Calculations on Zr3Ti3Si2P (P-62m) with DFT (r2SCAN) (remark: doubtful) yield an electron-phonon resistivity at 300 K of 37.0 micro-ohm cm.

With DFT (PBEsol), we obtain for SrNiSnGe2 (I4mm) an electron-phonon resistivity at 300 K of 17.4 micro-ohm cm.

Experimentally, PtAl (cubic chiral B20 (FeSi type), P213) has a resistivity of 51 μΩ cm (single crystal, 300 K, electrical transport). Calculations on PtAl (C2/m) with DFT (r2SCAN) yield an electron-phonon resistivity at 300 K of 10.9 micro-ohm cm.

Calculations on GeCu (P63/mmc, No. 194) with DFT (PBEsol) yield an electron-phonon resistivity at 300 K of 8.9 micro-ohm cm.

As measured, unstrained Pd (fcc, Fm-3m) has a resistivity of 10.8 μΩ cm (273 K). Calculations on face-centered cubic Pd (+1.5% biaxial (111) strain at constant perpendicular cell length) with DFT (PBEsol) yield an electron-phonon resistivity at 300 K of 9.1 micro-ohm cm.

Calculations on WP2 (C2/m, No. 12) with DFT (r2SCAN) yield an electron-phonon resistivity at 300 K of 49.9 micro-ohm cm.

With DFT (PBEsol), we obtain for Cu3Au-type NbIr3 an electron-phonon resistivity at 300 K of 7.7 micro-ohm cm.

With DFT (PBEsol), we obtain for LaYSn2 (Amm2, No. 38) an electron-phonon resistivity at 300 K of 44.8 micro-ohm cm.